DFT results

Crystal	Symmetry	Case	Theory	Result	experiment
LaCoIr	Imma	-	r2SCAN	cell length a 5.210 Å; b lattice parameter 5.470 Å; cell length c 7.339 Å; mass density 12.39 g/cm3; ⟨dNN⟩ 2.751 Å; minimum first-shell coordination distance d_min of Ir 2.633 Å	-
Au2ZnSiSe4	Pmn2_1	-3% strain applied along the [001] axis	r2SCAN	cell length a 7.851 Å; b lattice parameter 7.556 Å; cell length c 6.533 Å; mass density 6.883 g/cm3; ⟨dNN⟩ 2.358 Å; minimum first-shell coordination distance d_min of Zn 2.438 Å	-
ZnSnN2	R3m	initial symmetry R3m	r²SCAN+D3(BJ)	cell length a 3.380 Å; cell length c 16.36 Å; mass density 6.527 g/cm3; ⟨dNN⟩ 2.037 Å; shortest Sn nearest-neighbor distance 2.013 Å	-
VFe2C	Pna2_1	-0.75% strain applied along the [100] axis	PBEsol	cell length a 4.974 Å; b lattice parameter 4.474 Å; cell length c 6.642 Å; mass density 7.849 g/cm3; ⟨dNN⟩ 1.974 Å; minimum first-shell coordination distance d_min of C 1.923 Å	-
Pd2Au3CuIn3	P-62m	at 5 GPa	r2SCAN	cell length a 7.688 Å; cell length c 2.959 Å; mass density 13.29 g/cm3; ⟨dNN⟩ 2.726 Å; ⟨dNN⟩ (Cu site, 11-fold coordination) 2.748 Å	-
chalcopyrite ZnSiP2	-	-0.8% equibiaxial strain in (110)	HSE06	cell length a 5.394 Å; cell length c 10.38 Å; mass density 3.418 g/cm3; ⟨dNN⟩ 2.274 Å; minimum first-shell coordination distance d_min of Zn 2.365 Å; longest Zn bond length in the first coordination shell 2.376 Å	unstrained ZnSiP2 (I-42d): density 3.39 g/cm³ (X-ray); unstrained ZnSiP2 (chalcopyrite, I-42d): a = 5.399, c = 10.435 Å (single crystal, 298 K, mean of two crystals)
Pb5SnZnSe7	R3m	at 6 GPa	r2SCAN	cell length a 4.132 Å; cell length c 71.33 Å; mass density 8.372 g/cm3; ⟨dNN⟩ 2.908 Å; minimum first-shell coordination distance d_min of Se 2.697 Å; longest Se bond length in the first coordination shell 3.005 Å	-
SnZnSSe	P3m1	-	r²SCAN+rVV10	cell length a 3.858 Å; cell length c 15.87 Å; mass density 4.791 g/cm3; ⟨dNN⟩ 2.482 Å; minimum first-shell coordination distance d_min of Se 2.697 Å; longest Se bond length in the first coordination shell 2.698 Å	-
BaYb2NiO5	Immm	+0.75% strain applied along the [001] axis	HSE06	cell length a 3.719 Å; b lattice parameter 5.651 Å; cell length c 11.21 Å; mass density 8.769 g/cm3; ⟨dNN⟩ 2.182 Å; minimum first-shell coordination distance d_min of Ni 1.859 Å	BaYb2NiO5 (Immm): a = 3.745, b = 5.707, c = 11.04 Å (diffraction, on the paper's own axes)
LaMnSi	P4/nmm	-	PBEsol	cell length a 3.987 Å; cell length c 7.452 Å; mass density 6.223 g/cm3; ⟨dNN⟩ 2.599 Å	a = 4.181 Å
Ni2GeO4	Fd-3m	at 2.5 GPa	HSE06	cell length a 8.196 Å; mass density 6.129 g/cm3; ⟨dNN⟩ 1.850 Å; minimum first-shell coordination distance d_min of Ni 2.052 Å; longest Ni bond length in the first coordination shell 2.052 Å; relative change in volume ΔV/V0 -1.174 %	Ni2GeO4 (spinel, Fd-3m) at ambient pressure: a = 8.231 Å
MgZnO2	Pmmn	-	PBEsol	cell length a 3.008 Å; b lattice parameter 4.241 Å; cell length c 5.987 Å; mass density 5.291 g/cm3; ⟨dNN⟩ 2.105 Å; shortest Zn nearest-neighbor distance 2.120 Å	-